Computed values

Q: What does PBE give for perovskite barium tin oxide (remark: doubtful)?
A: The calculated smallest direct gap is 1.013 eV.
Measurements on it find a smallest direct gap of 3.1 eV (cubic perovskite, single crystal, optical transmission).

Task: estimate the HSE06@PBE result for CdK₂Se₄Si [I-4, #82].
Answer: calculated smallest direct gap 2.795 eV